DFT results

r²SCAN+rVV10 predicts that calcium bismuth selenide (CaBi$_{2}$Se$_{4}$) [No. 166] has a magnetic moment of 0.00 μB per atom.
r2SCAN predicts that Zr3Rh5 [Cmcm] has an E$_{form}$ of -0.87 eV/atom.
r2SCAN predicts that intermetallic Sr$_{4}$NiZn$_{3}$ [No. 6] has a bulk modulus of 24 GPa.
r2SCAN gives platinum thallium antimonide (Pt$_{2}$TlSb$_{3}$) [No. 6] a modulus of rigidity (G) of 32 GPa and an E of 87 GPa.
r²SCAN, at 300 K with vibrations predicts that intermetallic Fe$_{3}$Ni$_{2}$ [No. 166] has a V(300 K) from r2SCAN with phonon contributions of 11.57 Å3/atom.
HSE06 gives copper tin fluoride (CuSnF$_{6}$) [No. 2] a phonon mean free path at 50% cumulative lattice thermal conductivity at 300 K (BTE, HSE06) of 9.2 nm and a Γ$_{4ph}$/Γ$_{total}$ of heat-carrying modes (300 K, BTE, HSE06) of 19.6 %.
r2SCAN predicts that Mg4CdSe5 [P3m1] (temperature: 900, carriers: electrons, doping: 19) has an electron drift mobility along the second-best axis at T = 900 K from AMSET of 32 cm²/(V s), a relative contribution of polar optical phonons to electron scattering in the pure crystal at 900 K of 95 %, a Fröhlich scattering rate for electrons in the pristine material at 900 K of 239.1 per ps, an electron mobility at n = 10¹⁹ cm⁻³ and 900 K (AMSET) of 19 cm²/(V s), a σ (AMSET, n$_{e}$ = 10¹⁹ cm⁻³, T = 900 K) of 30 S/cm and a maximum n-type power factor along the best axis at 900 K (AMSET) of 2.8 μW/(cm K²).
r2SCAN gives intermetallic CaNi$_{4}$In$_{6}$ [No. 187] a ρ of 7.80 g/cc, a formation energy with respect to competing phases of 97 meV atom⁻¹, an E$_{coh}$ of 3.42 eV/atom and a density of states at the Fermi level of 0.38 per eV per atom.
r2SCAN gives a (130)-oriented surface of mercury zinc selenide (Hg$_{2}$ZnSe$_{3}$) [No. 44] a surface energy σ of 0.26 J m⁻².
r2SCAN predicts that a (211)-oriented surface of zirconium copper phosphide (Zr$_{4}$CuP) [No. 124] has a surface energy σ of 1.75 J m⁻².
Boltzmann equation in PET-MAD, on a structure that the potential relaxed and DFT didn't predicts that ZnGeN$_{2}$ [No. 122] (temperature: 300) has a Tr(κ$_{L}$)/3 at 300 K (BTE, ML interatomic potential) of 64.36 W/m·K, a largest principal value of the lattice thermal conductivity tensor at 300 K (machine learning interatomic potential, phonon BTE) of 67.41 W/m·K, a Boltzmann-transport lattice thermal conductivity κ$_{l}$ along the poorest-conducting direction at 300 K from a machine-learned force field of 62.84 W/m·K, an anisotropy factor κ$_{lat}$(max)/κ$_{lat}$(min) at T = 300 K from the BTE with MLIP force constants of 1.07, an orientation-averaged phonon thermal conductivity at 300 K excluding phonon-isotope scattering (BTE with MLIP force constants) of 70.99 W/m·K and an average phonon broadening relative to mode frequency at 300 K from the BTE with a machine-learning force field of 0.62 %.
Boltzmann equation in the hybrid HSE06 predicts that stannite CuZn$_{2}$InS$_{4}$ [No. 121] has a coherence fraction κ$_{C}$/κ$_{L}$ at 300 K (HSE06, BTE) of 1.06 %, a HSE06 Boltzmann-transport lattice thermal conductivity anisotropy (highest/lowest direction) at 300 K of 1.02, a lattice thermal conductivity along the least conductive direction at 300 K (BTE, HSE06) of 13.38 W/m·K, an average phonon linewidth-to-frequency ratio at 300 K from the Boltzmann transport equation with HSE06 of 1.94 % and an orientation-averaged phonon thermal conductivity at 300 K calculated with the HSE06 hybrid functional of 13.5 W/m·K.
r2SCAN predicts that hexagonal La2O3 [P-3m1] has an atomic volume of 16.4 Å3/atom. Experiment gives La2O3 (Ia-3) a volume of 18.62 Å³/atom (diffraction).
r2SCAN predicts that a (10$\bar{1}$0)-oriented surface of scandium indium carbide (Sc$_{2}$InC) [No. 194] has a workfunction of 3.38 eV.
Meep, on r²SCAN with the gap of HSE06 predicts that BeB2C2 [Pmmn] has a polarization extinction ratio (PER) of the wire grid at 248 nm of 50.3 dB and an optical transmission through the wire-grid polarizer (WGP) at 248 nm of 40 %.
G0W0 from HSE06 predicts that La$_{2}$SeF$_{4}$ [No. 166] (start: HSE06) has a smallest direct quasiparticle gap from G0W0 on top of HSE06 of 5.71 eV and a minimum direct gap minus fundamental gap (G0W0 on HSE06) of 0.00 eV.
r2SCAN predicts that α-ZnP$_{2}$ has a ρ of 3.59 g/cc, a formation energy with respect to competing phases of -122 meV atom⁻¹ and an E$_{coh}$ of 3.08 eV/atom. Experiment gives it a density of 3.51 g/cm³ (tetragonal).
HSE06 gives Pb$_{3}$SiO$_{8}$ [No. 71] a calculated energy gap of 0.58 eV.
r2SCAN predicts that Zr$_{6}$C$_{3}$O$_{2}$ [No. 12] has a modulus of rigidity (G) of 117 GPa and an E of 292 GPa.
r²SCANh gives KMgBO$_{3}$ [No. 198] (remark: without LO-TO splitting) a highest optical phonon frequency at Γ of 1353 cm^-1.
r2SCAN predicts that intermetallic Mg$_{2}$Ni$_{3}$Zn [No. 166] has a ρ of 5.97 g/cc, a formation energy with respect to competing phases of 5 meV atom⁻¹, an E$_{coh}$ of 3.35 eV/atom and a density of states at the Fermi level of 0.73 per eV per atom.
Meep, on r²SCAN predicts that titanium indium nitride (Ti$_{3}$InN) [No. 221] has a polarization extinction ratio (PER) of the wire grid at 365 nm of 25.8 dB and an optical transmission through the wire-grid polarizer (WGP) at 365 nm of 66 %.
r2SCAN predicts that rubidium zinc gold sulfide (RbZnAuS$_{2}$) [No. 66] (temperature: 300) has a c-axis phonon thermal conductivity κ$_{ph}$ at T = 300 K (Boltzmann transport equation, r²SCAN meta-GGA) of 1.15 W/m·K.
HSE06 gives magnesium mercury cadmium telluride (MgHg$_{2}$CdTe$_{4}$) [No. 82] an E$_{form}$ of -0.54 eV/atom.